Calculated properties

| Crystal | Symmetry | Case | Method | Result | lab value |
|---|---|---|---|---|---|
| Ga5AlAs6 | P3m1 | - | PBEsol | cell length a 4.009 Å; unit-cell parameter c 19.83 Å | - |
| ordered Zr₀.₅Ti₀.₅Si₂ | P2₁/m | Hf(Zr) defect, 1 in 4 | PBE | cell length a 7.238 Å; b-axis length 3.625 Å; unit-cell parameter c 7.340 Å; mean dopant–neighbour distance over the 10 closest atoms 2.791 Å; per-atom volume change ΔV/V_0 -0.356 % | - |
| LaPd₂Sb₂ (lanthanum palladium antimonide) | P4/nmm | - | r2SCAN | cell length a 4.696 Å; unit-cell parameter c 10.42 Å; theoretical density 8.606 g/cm3; ⟨d_NN⟩ 2.804 Å; shortest interatomic contact 2.605 Å | a = 4.568, c = 10.266 Å (polycrystal) |
| ordered CdSe₀.₅Te₀.₅ | P3m1 | Sb(Se) defect (site 3 of 3), 1 in 9 | r2SCAN | cell length a 4.506 Å; unit-cell parameter c 22.02 Å; mean dopant–neighbour distance over the 4 closest atoms 2.767 Å; per-atom volume change ΔV/V_0 0.883 % | - |
| yttrium tetraboride (YB₄) | P4/mbm | Se(B) defect (site 2 of 3), 1 in 32 | LDA | cell length a 7.066 Å; unit-cell parameter c 4.075 Å; mean dopant–neighbour distance over the 5 closest atoms 2.053 Å; per-atom volume change ΔV/V_0 4.453 % | - |
| tetragonal lead titanate | P4mm | - | PBEsol | cell length a 3.871 Å; unit-cell parameter c 4.232 Å | a = 3.902, c = 4.156 Å (tetragonal perovskite, single crystal, 298 K, neutron diffraction) |
| C54 titanium disilicide | Fddd | - | PBEsol | cell length a 4.764 Å; b-axis length 8.187 Å; unit-cell parameter c 8.518 Å; theoretical density 4.160 g/cm3; ⟨d_NN⟩ 2.527 Å; shortest interatomic contact 2.520 Å | a = 4.8, b = 8.268, c = 8.552 Å (diffraction, on the paper's own axes), density 4.07 g/cm³ |
| Ba₂ZnSb₂ (barium zinc antimonide) | C2/c | Cd(Zn) defect, 1 in 6 | PBEsol | cell length a 9.972 Å; b-axis length 14.08 Å; unit-cell parameter c 6.947 Å; mean dopant–neighbour distance over the 4 closest atoms 2.864 Å; per-atom volume change ΔV/V_0 1.064 % | - |
| ordered Sc₀.₆In₀.₄N | R3̄m | Al(In) defect, 1 in 6 | LDA | cell length a 3.180 Å; unit-cell parameter c 38.17 Å; mean dopant–neighbour distance over the 6 closest atoms 2.133 Å; per-atom volume change ΔV/V_0 -2.281 % | - |
| Pd-Cd compound PdCd₃ | Pm3̄m | Fe(Pd) defect, 1 in 8 | PBEsol | cell length a 4.156 Å; mean dopant–neighbour distance over the 12 closest atoms 2.926 Å; per-atom volume change ΔV/V_0 -0.256 % | - |
| GaAlPSb | P3m1 | - | PBEsol | cell length a 4.088 Å; unit-cell parameter c 6.776 Å; theoretical density 4.224 g/cm3; ⟨d_NN⟩ 2.450 Å; shortest interatomic contact 2.375 Å | - |
| In₂Ga₂PAs₃ | R3m | Sn(In) defect (next to 3 As and 1 P), 1 in 8 | r2SCAN | cell length a 4.144 Å; unit-cell parameter c 40.65 Å; mean dopant–neighbour distance over the 4 closest atoms 2.599 Å; per-atom volume change ΔV/V_0 1.027 % | - |